DFT results

compound	symmetry	system	method	remark	theoretical minimum direct band gap [eV]	observed
B3 beryllium selenide	-	-	PBE	-	4.227	smallest direct gap 5.5 eV (zincblende, direct gap at zone centre)
Li2TaNbO6	C2/m	-1.2% uniaxial strain along [100]	HSE06@PBE	-	5.801	-
tetragonal ordered Hf0.5Zr0.5SiO4	No. 119	-2.4% strain along the [100] axis, no transverse cell relaxation	HSE06@PBE	-	7.585	-
monoclinic Ag6STeI2	No. 5	uniaxial strain ∥ [001]: -1.5%	PBE0@PBE	-	2.064	-
rhombohedral ordered ZnS0.8Se0.2	No. 160	-	PBE+D4	-	1.633	-
hexagonal ordered W0.5Mo0.5S2	No. 187	uniaxial strain ∥ [1-100]: -1%	PBE0@PBE	-	2.977	unstrained W0.5Mo0.5S2 (alloy, P63/mmc): smallest direct gap 1.92 eV (80 K, reflectance)
tetragonal SnWO5	No. 107	20 GPa	HSE06	-	1.573	-
ordered Bi2Se1.5Te1.5	-	free-standing 2D crystal, at the lattice parameters of Bi4S3Te3	GLLB-SC	-	2.203	-
quartz-type boron phosphate	-	-	LDA	-	7.171	-
trigonal ordered Ga0.5Al0.5N	No. 156	-2.4% biaxial strain parallel to (10-10)	LDA	-	2.745	-
rhombohedral WSSe	No. 160	2 GPa	HSE06@PBE	-	2.373	WSSe (alloy, P63/mmc): optical gap 1.77 eV (1 layer, micro-photoluminescence peak)
monoclinic Ti3SiO8	No. 12	at the lattice parameters of Ge3SiO8	PBEsol	-	1.549	-
rhombohedral ordered In0.5Ga0.5P0.5As0.5	No. 160	-2% biaxial strain parallel to (0001)	HSE06@PBE	-	0.904	-
In3AlGa2P6	P31m	-	GW (G0W0@PBE)	-	1.745	-
rhombohedral ordered Sn0.25Si0.75	No. 160	ε_biax = +4.5% in the (0001) plane, all other strains zero	revTPSS	doubtful: the gap is so narrow that the bands may be crossed or inverted	0.132	-
tetragonal Ga6P5As	No. 115	+1% strain along the [100] axis, no transverse cell relaxation	HSE06@PBE	-	2.105	-